When tetragonal Y5Co2Au (space group I4/mcm) is calculated with r²SCAN, the K0 is 65 GPa.
When orthorhombic Ag2SnTeS2 (space group Imm2) is calculated with r²SCAN, the K0 is 48 GPa.
When CaEuTbNbO6 (space group P-1) is calculated with r²SCAN, the K0 is 152 GPa.
When triclinic ordered SiSe0.25S0.75 (space group P-1) is calculated with r2SCAN+rVV10, the K0 is 28 GPa.
When tetragonal Bi2OSe2 (space group P4/nmm) is calculated with r2SCAN+rVV10, the K0 is 65 GPa.
We ran r²SCAN on triclinic Na2Se2O7 (space group P-1) and found that its K0 is 30 GPa.
We ran r2SCAN+rVV10 on orthorhombic AgTe5 (space group Cmcm) and found that its K0 is 52 GPa.
We ran r²SCAN on alpha-MnAs and found that its K0 is 70 GPa. Experiment gives it a bulk modulus of 28.8 GPa (single crystal, Reuss value from compliances measured by Dörfler and Bärner).
We ran r²SCAN on tetragonal Dy2O2Te (space group I4/mmm) and found that its K0 is 89 GPa.
We ran r2SCAN+D4 on monoclinic BiScS3 (space group P2_1/m) and found that its K0 is 35 GPa.
When Sc2Nb3Si3 (space group Amm2) is calculated with r²SCAN, the K0 is 147 GPa.
When tetragonal Cs4Pt3Hg10 (space group I4/mmm) is calculated with r²SCAN, the K0 is 29 GPa.